Calculated properties

When Cs2PdI4Br2 in Imm2 is calculated with r2SCAN+rVV10, the density is 5.09 g/cm³, the energy above competing phases is 15 meV/atom and the cohesive energy is 2.66 eV/atom.
When NaCu2VS4 in P-42m is calculated with r2SCAN, the density is 2.77 g/cm³, the energy above competing phases is 16 meV/atom and the cohesive energy is 4.05 eV/atom.
We ran HSE06 on K2AgSb in Cmcm and found that its calculated band gap is 1.68 eV.
When HoOCl in P4/nmm is calculated with r2SCAN+D4, the volume is 16.3 Å³ per atom. Experimentally, it has a volume of 16.68 Å³/atom (diffraction).
When YRh6Si3B in P-6m2 is calculated with PBEsol, the formation energy is -0.86 eV per atom.
When CsAlGeS4 in I-4 is calculated with HSE06, the calculated band gap is 4.19 eV.
We ran HSE06 on NaInO2 in Fd-3m and found that its calculated least direct gap is 3.62 eV. In experiments on NaInO2 (R-3m), the band gap is 3.9 eV (powder).
We ran r2SCAN, for the best-conducting or the mean polarisation on ScHfN2 in P4/mmm and found that its energy of the lowest plasmon for the best-conducting or the mean polarisation is 2.53 eV.
We ran optB86b-vdW on PbHgBr4 in C2/m and found that its volume is 32.5 Å³ per atom.
When LaI3 in Cmcm (temperature: 300) is calculated with Boltzmann equation in PET-MAD (on a structure that the potential relaxed and DFT didn't), the mean lattice thermal conductivity at 300 K by the Boltzmann equation in a learned potential is 1.10 W/(m K), the lattice thermal conductivity in its best direction at 300 K by the Boltzmann equation in a learned potential is 1.60 W/(m K), the lattice thermal conductivity in its worst direction at 300 K by the Boltzmann equation in a learned potential is 0.30 W/(m K), the ratio of the best direction's lattice thermal conductivity to the worst's at 300 K by the Boltzmann equation in a learned potential is 5.40, the mean lattice thermal conductivity with one isotope of each element at 300 K by the Boltzmann equation in a learned potential is 1.10 W/(m K) and the mean width of the phonons, as a share of their frequency, at 300 K by the Boltzmann equation in a learned potential is 3.3 %.
We ran the Bethe-Salpeter equation (on r2SCAN's bands) on CsClO4 in Pnma (gap: G0W0) and found that its binding energy of the lowest singlet exciton by the Bethe-Salpeter equation is 2.405 eV, its separation of the lowest singlet from the first that isn't dark is 493 meV and its height of the lowest singlet exciton above the lowest triplet is 606.8 meV.
When NaSnP in P3m1 is calculated with r2SCAN+rVV10, the formation energy is -0.39 eV per atom.
When Li2NbSi in I4/mmm is calculated with PET-MAD, harmonic, on a structure that the potential relaxed and DFT didn't, the lowest optical phonon at Γ (negative if imaginary) by a learned potential is 103 cm⁻¹, the highest phonon at Γ without the LO shift by a learned potential is 433 cm⁻¹, the lowest phonon among the waves that double the cell (negative if imaginary) by a learned potential is -114 cm⁻¹, the most imaginary phonon (negative, or 0 if there is none) by a learned potential is -114 cm⁻¹ and the top of the phonon spectrum by a learned potential is 448 cm⁻¹.
We ran r2SCAN, averaged at 300 K on LuMgAlC2 in P3m1 and found that its mean hole mass is 0.49 mₑ.
We ran r2SCAN on BaNH in R3m and found that its density is 4.86 g/cm³, its energy above competing phases is 40 meV/atom and its cohesive energy is 3.75 eV/atom.
We ran r2SCAN+rVV10 on NaLaSb2 in P4/nmm and found that its density is 5.75 g/cm³, its energy above competing phases is 32 meV/atom, its cohesive energy is 3.68 eV/atom and its states at Fermi level is 0.21 per eV per atom.
When BaPdAs in P-6m2 is calculated with r2SCAN, the plasma energy in r2SCAN is 4.30 eV, the resistivity at 300 K of a square wire 8 nm wide in r2SCAN is 32.3 μΩ cm, the phonon-limited resistivity at 77 K by Ziman's formula in r2SCAN is 6.40 μΩ cm, the rise of the phonon-limited resistivity with temperature at 300 K in r2SCAN is 0.35 % per K, the Drude lifetime of the electrons at 300 K in r2SCAN is 8.4 fs and the ratio of the highest to the lowest resistivity by direction in r2SCAN is 19.00.
We ran HSE06 on In2O2(CO3) in Cm and found that its calculated least direct gap is 4.08 eV, its density is 5.40 g/cm³ and its energy above competing phases is 38 meV/atom.
When CsNbS2 in P63/mmc is calculated with r2SCAN+rVV10, the volume is 22.2 Å³ per atom.
We ran HSE06 on GeSe in Cmc21 and found that its calculated band gap is 1.30 eV. Experimentally, GeSe (Pnma) has a band gap of 1.13 eV (single crystal, room-temperature absorption).
When Na3AlP2 in Ibam is calculated with HSE06+D3, the volume is 20.4 Å³ per atom. In experiments on it, the volume is 22.63 Å³/atom (diffraction).
We ran r2SCAN on SrRuZnH6 in R3m and found that its formation energy is -0.34 eV per atom.
When BaAuSb in P63/mmc is calculated with optB86b-vdW, the volume is 30.6 Å³ per atom. In experiments on it, the volume is 30.26 Å³/atom (293 K, diffraction).
When CsAgTe in P4/nmm is calculated with r2SCAN+rVV10, the static dielectric constant is 10.5.